Calculated properties

Ba3SiSe4O [No. 160] | HSE06+BSE | index of refraction at 589 nm (excitons included): 2.579
gahnite (ZnAl2O4), -1.5% [110] uniaxial strain | HSE06+BSE | index of refraction at 589 nm (excitons included): 1.831 [expt.: unstrained ZnAl2O4 (spinel, Fd-3m): refractive index 1.805 (at 589 nm)]
GaAl2N3 [Imm2], +1.5% uniaxial strain along [001], other dimensions held | HSE06+BSE | index of refraction at 589 nm (excitons included): 2.330 [expt.: GaAl2N3 (alloy, P63mc): refractive index 2.176 (film, in the basal plane, prism coupling at 632.8 nm)]
MgSe [No. 160] | HSE06+BSE | index of refraction at 589 nm (excitons included): 2.404 [expt.: MgSe (rock salt, Fm-3m): refractive index 2.44 (at 589 nm)]
Mg3SSe2 [No. 71] | HSE06+BSE | index of refraction at 589 nm (excitons included): 2.671
Zn4AsPN6 [Cm] | HSE06+BSE | index of refraction at 589 nm (excitons included): 2.379
MgAl2O4 spinel, under uniaxial strain of +1.6% in the [110] direction, other dimensions fixed | HSE06+BSE | index of refraction at 589 nm (excitons included): 1.782 [expt.: unstrained MgAl2O4 (spinel, Fd-3m): refractive index 1.723 (at 589 nm, synthetic)]
MgTe [Fm-3m], at 2 GPa | G0W0+BSE | index of refraction at 589 nm (excitons included): 3.100
rhombohedral double perovskite Ba2BiSbO6, fixed Sr2BiSbO6 cell | HSE06+BSE | index of refraction at 589 nm (excitons included): 2.373
BTe [No. 166] | HSE06+BSE | index of refraction at 589 nm (excitons included): 3.485
ZnHfO3 [No. 161], +0.75% [1-100] uniaxial strain | HSE06+BSE | index of refraction at 589 nm (excitons included): 2.173
NaBiHf2O6 [R3], +1% uniaxial strain along [11-20] | HSE06+BSE | index of refraction at 589 nm (excitons included): 2.334